First-principles data

## alpha-diplatinum silicide, -1% (001) biaxial strain
PBEsol results
electronic DOS in a window of about ±0.2 eV centered on the Fermi energy: 0.239 states/eV per atom
average Fermi velocity: 11.00 10⁵ m/s
E_strained − E_unstrained: 3.307 meV/atom
mean in-plane normal stress in the tension-positive convention: -3.611 GPa

## Mn2Te3 (R-3c)
r2SCAN results
total magnetic moment per atom: 0.00 Bohr magnetons per atom

## Si5C3 (P-43m), -3% (001) biaxial strain
Tersoff (force field) results
remark: without LO-TO splitting
highest Γ-point phonon frequency: 1858 cm-1

## Si4GeSn3 (Cm)
r2SCAN results
unit cell dimension a: 8.339 angstrom
lattice constant b: 8.275 angstrom
cell length c: 5.918 angstrom
ρ: 4.400 g/cm³
mean nearest-neighbour (NN) spacing: 2.486 angstrom
interaxial angle β in the conventional cell: 90.16 degrees

## La3NbO7 (Cmcm), -2.4% uniaxial strain along [100]
r2SCAN results
remark: doubtful
electron band mass: 1.45 m_0

## sodium ferrite (C2/m), +1.5% (001) biaxial strain
PBE results
total magnetic moment per atom: 0.00 Bohr magnetons per atom
lab value: unstrained NaFeO2 (R-3m): saturation moment per atom 1.25 μB (in a saturating field, pulsed-field magnetization to 25 T)

## AlInN2 (Cm), (001) biaxial strain, ε∥ = +1.6%, ε⊥ = 0
PBE results
hole conductivity effective mass (directional harmonic mean): 0.476 m_0

## PdB (Pnma)
PBEsol results
ρ: 9.562 g/cm³
mean nearest-neighbour (NN) spacing: 2.026 angstrom
unit cell dimension a: 6.166 angstrom
lattice constant b: 3.095 angstrom
cell length c: 4.267 angstrom
mean bond length between the Pd site and its 7 nearest neighbours: 2.357 angstrom